Computed values

Q: What does r2SCAN meta-GGA give for iridium?
A: The average DOS within approximately ±0.2 eV of the Fermi level is 0.906 states/eV per atom, the mean Fermi speed is 7.957 10⁵ m/s, the Hill shear modulus is 239.3 GPa, the Hill Young's modulus E<sub>H</sub> is 593.0 GPa, the C<sub>11</sub> is 635.5 GPa and the C<sub>12</sub> is 249.7 GPa.
As measured, it has a shear modulus of 209 GPa (polycrystal, 298 K), a Young's modulus of 530 GPa (fcc, 298 K, annealed), a C11 of 600 GPa (single crystal, 294 K) and a C12 of 242 GPa (single crystal, 300 K).

Q: What does WC give for InHgSb (space group C2/m)?
A: The volume is 25.7 A^3/atom.

Task: estimate the HSE06+BSE result for TiCaCl<sub>6</sub> (space group R-3).
Answer: optical transition energy (median) 6.381 eV

Task: estimate the GGA-PBEsol result for NbSi<sub>2</sub>C<sub>3</sub> (space group P3m1).
Answer: volume 11.5 A^3/atom

Q: What does DFT-LDA give for Na2YBiTe4 (space group P2/m) (remark: doubtful)?
A: The average electron effective mass is 0.18 m_0.

Task: estimate the r²SCAN+D3(BJ) result for C<sub>38</sub>H<sub>52</sub>N<sub>2</sub>Te<sub>2</sub> (space group P-1).
Answer: volume 8.9 A^3/atom

Q: What does HISS give for Ba3BiAs4 (space group Immm) (+0.75% uniaxial strain along [001])?
A: The volume is 33.6 A^3/atom.

Task: estimate the MACE-MPA-0 (machine-learned potential) result for layered lithium chromium oxide (space group R-3m) (remark: not the ground state; without LO-TO splitting).
Answer: highest phonon wavenumber at q = 0 (without LO–TO splitting) 512 cm⁻¹
In the lab, it shows a highest zone-centre phonon of 589 cm⁻¹ (powder, Raman scattering at ambient conditions).

Task: estimate the r2SCAN meta-GGA result for Cu<sub>8</sub>Ge (space group I4/mmm) (pressurized to 5 GPa).
Answer: relative volume change -2.975 %

Task: estimate the GGA-PBEsol result for RuPdF<sub>6</sub> (space group P-3).
Answer: net spin moment 0.08 μB/atom

Q: What does GGA-PBEsol give for Zn<sub>4</sub>CdO<sub>5</sub> (space group I4/mmm) (biaxially strained by +2% in the (001) plane)?
A: The volume is 10.7 A^3/atom.

Task: estimate the GGA-PBEsol result for CrTiNbN3 (space group P3m1) (+2.25% biaxial strain in the (10-10) plane).
Answer: theoretical E<sub>gap</sub> 0.00 eV